Calculated properties

Ni2MgO4 in I4_1/a, No. 88, no spin / DFT-PBEsol / lattice parameter along the a axis: 5.781 angstrom / lattice constant c: 8.192 angstrom / ρ_calc: 4.990 g/cc / avg. NN distance rNN: 1.940 angstrom
CrSn2Te2F2 in P-4m2, No. 115, +1.5% biaxial strain in the (001) plane / DFT (r2SCAN) (remark: not the ground state) / lattice parameter along the a axis: 4.123 angstrom / lattice constant c: 9.702 angstrom / ρ_calc: 5.865 g/cc / avg. NN distance rNN: 2.611 angstrom / minimum first-shell coordination distance d_min of Sn: 2.516 angstrom / maximum first-shell Sn–neighbour separation r_max: 2.516 angstrom
Ga6AuCa in P4/mmm, No. 123, -1.5% biaxial strain in the (001) plane / DFT (r2SCAN) / lattice parameter along the a axis: 4.343 angstrom / lattice constant c: 8.234 angstrom / ρ_calc: 7.006 g/cc / avg. NN distance rNN: 2.647 angstrom / minimum first-shell coordination distance d_min of Ca: 3.304 angstrom / maximum first-shell Ca–neighbour separation r_max: 3.413 angstrom
Al4CuNi4Ir in Cm, No. 8 / DFT-PBEsol / lattice parameter along the a axis: 13.22 angstrom / length of lattice vector b: 3.876 angstrom / lattice constant c: 5.021 angstrom / ρ_calc: 8.291 g/cc / avg. NN distance rNN: 2.449 angstrom / β (conventional cell): 111.3 °
TlAg2RbSe2 in P-3m1, No. 164, P-3m1 order with 25% unlike pairs / hybrid DFT (HSE06) / lattice parameter along the a axis: 4.555 angstrom / lattice constant c: 9.541 angstrom / ρ_calc: 6.428 g/cc / avg. NN distance rNN: 2.920 angstrom
Cu6Ni5Mn in Immm, No. 71, at 3 GPa / DFT (r2SCAN) / lattice parameter along the a axis: 3.522 angstrom / length of lattice vector b: 7.103 angstrom / lattice constant c: 10.58 angstrom / ρ_calc: 9.159 g/cc / avg. NN distance rNN: 2.467 angstrom / minimum first-shell coordination distance d_min of Ni: 2.458 angstrom
Sn4Ti6Zr in R-3m, No. 166 / DFT (r2SCAN) / lattice parameter along the a axis: 5.705 angstrom / lattice constant c: 22.57 angstrom / ρ_calc: 6.683 g/cc / avg. NN distance rNN: 2.818 angstrom / minimum first-shell coordination distance d_min of Ti: 2.784 angstrom / maximum first-shell Ti–neighbour separation r_max: 3.167 angstrom
wolframite-type WMgO4 in P2/c, No. 13 / hybrid DFT (HSE06) / lattice parameter along the a axis: 4.690 angstrom / length of lattice vector b: 5.683 angstrom / lattice constant c: 4.928 angstrom / ρ_calc: 6.882 g/cc / avg. NN distance rNN: 1.872 angstrom / β (conventional cell): 90.69 °; vs experiment: a = 4.688 Å (single crystal, 293 K, single-crystal X-ray diffraction, on the paper's own axes), density = 6.89 g/cm³